With r2SCAN, we obtain for chalcopyrite AgAlSe2 [I-42d] an electron mass (in the ab plane) of 0.18 m_e and an electron mass (along c) of 0.17 m_e.

With r2SCAN+U, we obtain for Ca2CoPoO6 [P21/c] an electron mass (along b) of 0.64 m_e, an electron mass (at 6° from the normal to the ab plane) of 0.78 m_e and an electron mass (at 6° from a) of 0.88 m_e.

With r2SCAN+rVV10, we obtain for TiCl4·5H2O [C2/c] an electron mass (at 15° from [10−1]) of 6.5 m_e, an electron mass (at 5° from [101]) of 8.2 m_e and an electron mass (along b) of 9.7 m_e.

With r2SCAN+rVV10, we obtain for K₂LiScCl₆ [P2₁/c, No. 14] an electron mass (at 6° from the normal to the ab plane) of 5.8 m_e, an electron mass (along b) of 7.5 m_e and an electron mass (at 6° from a) of 10 m_e.

With r2SCAN+rVV10, we obtain for C₇H₇BN₂O [P2₁/c, No. 14] an electron mass (along b) of 3.3 m_e and an electron mass (at 22° from [101]) of 15 m_e.

With r2SCAN+rVV10, we obtain for Cs2Li2ThTe4 [C2/m] an electron mass (along b) of 0.40 m_e and an electron mass (along c) of 0.57 m_e.

Calculations on CuAu-ordered In₀.₅Ga₀.₅P [P4̄m2, No. 115] with r2SCAN yield an electron mass (in the ab plane) of 0.11 m_e and an electron mass (along c) of 0.14 m_e. When In0.5Ga0.5P (alloy, F-43m) is measured, the electron mass is 0.092 m_e (film, optically detected cyclotron resonance).

With r2SCAN+rVV10, we obtain for La₂SnBr₈ [C2/m, No. 12] an electron mass (along b) of 1.9 m_e, an electron mass (at 32° from c) of 2.6 m_e and an electron mass (at 13° from [101]) of 4.5 m_e.